Simulation summary

[PET-OMat-S (machine-learned potential)] BiNiP (space group Pca21): formation energy per atom = -0.09 eV/atom
[PBE+D3(BJ)] HfTiS4 (space group P2/m), sheet, 1 layer: formation energy per atom = -1.45 eV/atom
[PBE] SnGe3S2Se6, 2D slab (remark: doubtful: it includes the strain energy of another functional's geometry): formation energy per atom = -0.18 eV/atom
[PET-OMat-S (machine-learned potential)] SnTaSe4 (space group P2/m), 2D slab, 1 layer (remark: doubtful: it includes the strain energy of another functional's geometry): formation energy per atom = -0.56 eV/atom
[AM05] AlGaB4N6 (space group P3m1) (remark: doubtful: it includes the strain energy of another functional's geometry): formation energy per atom = -0.99 eV/atom
[MACE-MPA-0 (machine-learned potential)] h-MgO (space group P63/mmc): formation energy per atom = -2.79 eV/atom [experimental value: MgO (Fm-3m): formation enthalpy -601.7 kJ/mol (298 K, Kubaschewski thermochemical tables)]
[SevenNet-l3i5 (machine-learned potential)] B27-TiB: formation energy per atom = -0.87 eV/atom [experimental value: formation enthalpy -160.25 kJ/mol, or -0.83042 eV/atom (single crystal, 298.15 K, reduced from 2340 K using estimated entropy and heat capacity; uncertainty 38 kJ/mol, Knudsen effusion mass spectrometry)]
[SevenNet-0 (machine-learned potential)] ZrHf2CN2 (space group Imm2): formation energy per atom = -1.54 eV/atom
[PET-OMAD-S (machine-learned potential)] chalcopyrite SnCdAs2 (space group I-42d): formation energy per atom = -0.09 eV/atom [experimental value: formation enthalpy -60.7 kJ/mol]
[PBE] t-ZrO2: formation energy per atom = -3.42 eV/atom [experimental value: ZrO2 (monoclinic, P21/c): formation enthalpy -3.7806 eV/atom (298 K)]
[PBEsol] Sr2PbO4-type SnCd2O4: formation energy per atom = -1.41 eV/atom
[PBE] Ni12Ge2AlSi (space group I4/mmm): formation energy per atom = -0.37 eV/atom
[r2SCAN] NbTaLuYO8 (space group P2): formation energy per atom = -3.54 eV/atom
[PBE] BaHfCCl (space group R3m): formation energy per atom = -0.81 eV/atom
[PET-OMAD-S (machine-learned potential)] Fe2P-type Pt2Ge: formation energy per atom = -0.38 eV/atom
[WC] Al6WNb (space group P4/mmm): formation energy per atom = -0.27 eV/atom
[PET-OMAD-S (machine-learned potential)] GaAl7P2As6 (space group Imm2): formation energy per atom = -0.44 eV/atom
[r2SCAN] Bi2MgO6 (space group Pmn21): formation energy per atom = -1.25 eV/atom
[PET-OMat-S (machine-learned potential)] NiPdGeSi (space group P21/m): formation energy per atom = -0.41 eV/atom
[PBEsol] normal spinel Mg2SnO4 (space group Fd-3m): formation energy per atom = -2.35 eV/atom
[PBE] ScInN2 (space group C2/m) (remark: doubtful: it includes the strain energy of another functional's geometry): formation energy per atom = -0.76 eV/atom
[SevenNet-0 (machine-learned potential)] tetragonal SrHfO3 (space group I4/mcm): formation energy per atom = -3.43 eV/atom [experimental value: SrHfO3 (monoclinic): formation enthalpy -1783.6 kJ/mol (298 K)]
[PBEsol] chalcopyrite SnZnAs2 (space group I-42d): formation energy per atom = -0.15 eV/atom [experimental value: formation enthalpy -58.6 kJ/mol]
[PBE] SnGe2O6 (space group C2): formation energy per atom = -1.53 eV/atom
[PBEsol+D3(BJ)] GaAl2In3P3As3 (space group Cm): formation energy per atom = -0.23 eV/atom
[r²SCAN+D3(BJ)+SOC] Sc3BiSeTe5 (space group Cm) (remark: doubtful: it includes the strain energy of another functional's geometry): formation energy per atom = -1.02 eV/atom
[PBEsol] Li2BiNbO6 (space group C2/m): formation energy per atom = -1.93 eV/atom
[PBEsol] ordered ZnS0.5Se0.5 (space group R3m): formation energy per atom = -0.74 eV/atom
[PET-OMAD-S+D3(BJ) (machine-learned potential)] ordered In0.4Ga0.6P (space group R3m): formation energy per atom = -0.25 eV/atom
[MACE-MPA-0+D3(BJ) (machine-learned potential)] Al2Ga2SiO8 (space group C2/m): formation energy per atom = -2.68 eV/atom
[PBEsol] NbTiCN (space group R3m) (remark: doubtful: it includes the strain energy of another functional's geometry): formation energy per atom = -1.22 eV/atom
[r2SCAN] ordered In0.8Ga0.2P (space group R3m) (remark: doubtful: it includes the strain energy of another functional's geometry): formation energy per atom = -0.38 eV/atom